DFT results

r2SCAN meta-GGA gives GaSiO2 (P21/c) an enthalpy of formation of -1.99 eV/atom.
r2SCAN+U+rVV10 predicts that BiNi3O6 (Pc) has an enthalpy of formation of -1.01 eV/atom.
r2SCAN+U gives inverse spinel manganese ferrite (P4₁22) an enthalpy of formation of -1.80 eV/atom. Measurements on MnFe2O4 (Fd-3m) find a formation enthalpy of -1230 kJ/mol (298 K, thermochemical tables).
r2SCAN+rVV10 predicts that Ir₂VO₇ (Pnma) has an enthalpy of formation of -1.41 eV/atom.
r2SCAN+rVV10 predicts that γ-gallium selenide has an enthalpy of formation of -0.68 eV/atom. When GaSe (phase not stated) is measured, the formation enthalpy is -145 kJ/mol (single crystal, 298.15 K, combustion and synthesis calorimetry).
r2SCAN+rVV10 predicts that ScNiZn₃Bi₄ (R3m) has an enthalpy of formation of -0.09 eV/atom.
r2SCAN+U predicts that Nd₂Cu₂O₅ (P4₂/m) has an enthalpy of formation of -2.41 eV/atom.
r2SCAN+rVV10 gives ZrVTe4 (P-1) an enthalpy of formation of -0.75 eV/atom.